DFT results

With PBEsol, we obtain for Au on the Hg site in stannite-type Cu2HgGeS4 (site fraction 1/4) a theoretical gap between filled and empty levels of 0.000 eV.

With mBEEF, we obtain for FrCdP (P4/nmm) (remark: doubtful: it includes the strain energy of another functional's geometry) an energy of formation of -0.35 eV per atom.

Calculations on Li2PbGeS3Se (Cm, no. 8) with r²SCAN (remark: doubtful) yield a hole mass (harmonic mean over directions) of 0.777 m_e.

With HSE06, we obtain for a (1 0 0) slab of Mg2ZnN2 (C2/m, no. 12) (thickness t = 18.5 Å) a theoretical band gap of 1.68 eV.

With HSE06, we obtain for CaY2Au2ZnIn3 (Imm2, no. 44) a volume of 23.0 Å³ per atom.

Calculations on stishovite (silica) (P42/mnm, no. 136) with QSGW yield a theoretical band gap of 9.69 eV. When it is measured, the optical gap is 8.75 eV (single crystal, 290 K, optical absorption threshold).

Calculations on a (1 1 0) slab of TaAu5 (C2/m, no. 12) (thickness t = 5.6 Å) with r2SCAN+D3(BJ)-ATM yield a work function of 4.84 eV.

Calculations on Ga substituting for Al in YRu3AlSn (P-6m2) (1 in 6) with HSE06 yield a density of states within about 0.4 eV of the Fermi level of 0.650 states/eV per atom.

Calculations on a (0 1 0) slab of Cd2Zn3S5 (Cm, no. 8) (thickness t = 5.8 Å) with HSE06 yield an electron affinity of 3.45 eV.

With HSE06+D3, we obtain for an ultrathin sheet of ZrSnS3Se (Pmn21, no. 31) (3-layer slab) a mean distance to the nearest neighbour of 2.566 Å, a height between the outermost atoms of 15.50 Å and a mean spacing of the layers of 6.213 Å.

With PBEsol, we obtain for Rh on the Mg site in cubic magnesium peroxide (site fraction 1/8) a theoretical widest gap near the Fermi level of 1.530 eV and a theoretical gap between filled and empty levels of 0.000 eV. Experimentally, MgO2 (Pa-3) has an optical gap of 4.41 eV (nanostructure, UV-Vis absorption).

Calculations on La8P4Se3 (C2/m) with HSE06 yield a volume of 29.3 Å³ per atom.

With HSE06, we obtain for the (11-20) surface of Ni2SnSb (P-6m2) (3.9 Å film) a theoretical band gap of 0.00 eV.

Calculations on Ta2Ru5Co (P4/mmm, no. 123) with r2SCAN+rVV10 yield a density of states within about 0.4 eV of the Fermi level of 1.065 states/eV per atom.

With r2SCAN+D3(BJ), we obtain for an ultrathin sheet of Bi2Sb4S4Te5 (Cm, no. 8) (1L) a mean electron mass of 0.15 electron masses.

With r2SCAN+SOC, we obtain for a neutral In-site vacancy (10-fold site) in Au3In4 (C2/m, no. 12) (calculated in a cell of 28 atoms) a density of states within about 0.4 eV of the Fermi level of 0.354 states/eV per atom.

With evGW@r2SCAN, we obtain for a neutral Se interstitial in Y2MnSe4 (Fd-3m, no. 227) (calculated in a cell of 28 atoms) a theoretical widest gap near the Fermi level of 1.778 eV and a theoretical gap between filled and empty levels of 1.778 eV.

With r²SCAN, we obtain for Mn3CuFe2Ge6 (C2/m) a volume of 15.0 Å³ per atom.

Calculations on Cu3BiS4 (P-43m, no. 215) with r²SCAN yield a theoretical band gap of 0.00 eV.

Calculations on Y2ScGaN4 (C2/m, no. 12) with PBEsol yield a theoretical band gap of 0.49 eV.

With r2SCAN+SOC, we obtain for Os on the Ru site in SrRuGe3 (I4mm, no. 107) (site fraction 1/5) a substitution energy of 0.54 eV.

With HISS+SOC, we obtain for Ba2MgAsSb (Cmc21) a mean electron mass of 0.37 electron masses.

Calculations on an ultrathin sheet of Sn4TeS7 with HISS+SOC (remark: doubtful) yield an ionization potential of 6.92 eV.

Calculations on a (11-20) slab of Ba2PdGe (thickness ≈ 9 Å, indices referred to the ordered cell, Au substituted for the outermost Pd) with HSE06 (remark: doubtful: this k-mesh is coarse for a metal) yield a work function of 2.72 eV.

Calculations on Ge substituting for As (site 7 of 7) in In5Ga2As7 (P1) (1 in 14) with HSE06 yield a theoretical widest gap near the Fermi level of 0.394 eV and a theoretical gap between filled and empty levels of 0.000 eV.

Calculations on a neutral Y interstitial in Y8InSn5 (I-4, no. 82) (28-atom supercell, referenced to the pure elements) with PET-OMAD-S (machine-learned potential) yield a defect formation energy of 2.15 eV.

Calculations on a neutral In vacancy in Hf3Fe2In (P4/mmm) (24-atom cell, from the pure elements) with PBEsol yield a defect formation energy of 2.51 eV.

With LDA, we obtain for KTl2Br3 (Immm) (remark: doubtful: it includes the strain energy of another functional's geometry) an energy of formation of -1.25 eV per atom.

Calculations on Bi on the Te site (site 2 of 4) in Hg8SeTe7 (P-42m, no. 111) (site fraction 1/14) with SCAN+rVV10 yield a theoretical gap between filled and empty levels of 0.000 eV.

With PBEsol, we obtain for a neutral Ag-site vacancy (site 2 of 3) in Ag5Al (P4/mmm, no. 123) (supercell of 24 atoms, under silver-rich conditions) a defect formation energy of 0.93 eV.

With WC, we obtain for BaSrZnBi2 (Cmc21, no. 36) (remark: doubtful: the gap is so narrow that the bands may be crossed or inverted) a theoretical band gap of 0.06 eV.

With HISS, we obtain for a (11-20) slab of 3R-ScCuO2 (thickness t = 4.8 Å) an electron affinity of 1.43 eV.